DFT results

Within DFT (r2SCAN), Sr5Ag2O8 (I4/mmm) is found to have a volume of 15.0 Å³/atom.
Within DFT (r2SCAN), hexagonal Bi2S6Ta3 (P-62m) is found to have a volume of 22.7 Å³/atom.
Within DFT (r2SCAN), trigonal Br2FN3Sr6 (P-3m1) is found to have a volume of 22.6 Å³/atom.
K2MgHg7 (P4/mbm) was studied in DFT (r2SCAN), where its volume equals 27.9 Å³/atom.
cubic FHNa6Se2 (Fm-3m) was studied in r2SCAN+rVV10, where its volume equals 17.8 Å³/atom.
tetragonal As2Pt2Sr (I4/mmm) was studied in r2SCAN+rVV10, where its volume equals 20.2 Å³/atom.
cubic spinel Ga2O4Zn was studied in r2SCAN+rVV10, where its volume equals 10.2 Å³/atom.
Within vdW-DF3-opt2, orthorhombic IrPSi (Pmn2_1) is found to have a volume of 15.2 Å³/atom.
Within DFT (PBEsol), tetragonal AlAsCa (I4/mmm) is found to have a volume of 20.9 Å³/atom.
NbO2Br (Pnma) was studied in r2SCAN+rVV10, where its volume equals 17.3 Å³/atom.
Ca(OH)I (P63mc) was studied in r2SCAN+rVV10, where its volume equals 19.5 Å³/atom.
Within r2SCAN+rVV10, trigonal As2Mn2Sn (P-3m1) is found to have a volume of 21.6 Å³/atom.
orthorhombic AsGeMg (Cmcm) was studied in DFT (r2SCAN), where its volume equals 22.7 Å³/atom.
Within rev-vdW-DF2, monoclinic AgH2PSe2 (C2/m) is found to have a volume of 18.5 Å³/atom.
As measured, CNb2S2 (P-3m1) has a volume of 15.82 Å³/atom (diffraction). Within DFT (r2SCAN), 1T-CNb2S2 is found to have a volume of 16.6 Å³/atom.
RbOH·H2O (Cmc21) was studied in rev-vdW-DF2, where its volume equals 11.6 Å³/atom.
When MoGe2 (Pnma) is measured, the volume is 15.65 Å³/atom (diffraction). β-MoGe2 (I4/mmm) was studied in DFT (PBEsol), where its volume equals 14.8 Å³/atom.
Within r2SCAN+rVV10, CaMg5Sb4 (P-3m1) is found to have a volume of 27.0 Å³/atom.
FeOCl-type INZr was studied in HSE06+D3, where its volume equals 23.1 Å³/atom.
Within r2SCAN+rVV10, rhombohedral Ag2Sn2SrTe4 (R-3m) is found to have a volume of 30.6 Å³/atom.
Ti2CuH3 (I4/mmm) was studied in DFT (r2SCAN), where its volume equals 8.9 Å³/atom.
monoclinic BeO6Si2Zn (C2) was studied in DFT (r2SCAN), where its volume equals 12.2 Å³/atom.
Within DFT (r2SCAN), La2YGa2 (P4/mbm) is found to have a volume of 28.7 Å³/atom.
Within r2SCAN+rVV10, monoclinic KMo2NaO7 (P2_1) is found to have a volume of 13.7 Å³/atom.